LaZn$_4$In (Cmmm, #65), on the lattice of LaCu4In; HSE06; calculated band-gap energy 0.00 eV
Hf2VRu (P4/mmm); HISS (remark: not the ground state); calculated band-gap energy 0.00 eV
HfNb$_2$CN$_2$ (Immm, #71); GAM; calculated band-gap energy 0.00 eV
rocksalt MgS; HSE06; calculated band-gap energy 3.79 eV
K$_2$CaCdSb$_2$ (P$\bar{4}$m2, #115), +1.2% uniaxial strain along [100]; DD-r²SCANH; calculated band-gap energy 1.63 eV
Ga$_5$BSb$_6$ (Pmm2, #25); HISS+SOC; calculated band-gap energy 0.75 eV
Ti$_2$N (P$\bar{3}$1m, #162); LDA; calculated band-gap energy 0.00 eV
GeS$_2$ (Pnnm, #58); HISS; calculated band-gap energy 0.85 eV; vs expt.: GeS2 (amorphous): optical gap = 3.07 eV (298 K, Tauc gap)
GeSiC (P3m1), at 6 GPa; HSE12s; calculated band-gap energy 0.00 eV
CdMg3S3Se (R3m); LDA; calculated band-gap energy 2.10 eV
Ga$_5$AlP$_4$Sb$_2$ (Pmm2, #25); SCAN; calculated band-gap energy 0.55 eV
BaSr$_2$In$_3$Sn$_3$H$_3$ (R3, #146); PBE0+SOC; calculated band-gap energy 1.25 eV
Ga$_2$Zn (C2/m, #12); PBEsol; calculated band-gap energy 0.00 eV
Zr$_2$TiGeO$_8$ (Pmmm, #47); PBEsol+U; calculated band-gap energy 1.36 eV
ordered Ca$_{0.2}$Ba$_{0.8}$Se$_{0.6}$S$_{0.4}$ (Cm, #8), on the lattice of CaPb4Se3S2; r²SCAN+SOC; calculated band-gap energy 1.90 eV
CaF2 (Fm-3m), +2% biaxial strain in the (110) plane; HSE06; calculated band-gap energy 9.21 eV; vs expt.: unstrained CaF2 (Fm-3m): band gap = 11.92 eV
Ti$_2$GeN (R$\bar{3}$m, #166); LAK; calculated band-gap energy 0.00 eV
Co$_2$PdNi$_3$As$_3$ (Amm2, #38); HSE12s; calculated band-gap energy 0.00 eV
W$_3$In (Pm$\bar{3}$n, #223); r²SCAN; calculated band-gap energy 0.00 eV
triclinic BeCdGeS3O (P1); WC; calculated band-gap energy 1.67 eV
ordered Mg$_{0.5}$Hg$_{0.5}$S (R3m, #160), on the lattice of MgCdS2; WC; calculated band-gap energy 0.77 eV
MnSe (Cmc2$_1$, #36); B3PW91; calculated band-gap energy 3.64 eV; vs expt.: MnSe (NaCl type, Fm-3m): band gap = 2.5 eV
YPtSb (F-43m); TM; calculated band-gap energy 0.51 eV; vs expt.: band gap = 0.16 eV (high-temperature resistivity)
MgZr$_3$N (Pm$\bar{3}$m, #221), on the lattice of MgTi3N; HISS+SOC; calculated band-gap energy 0.00 eV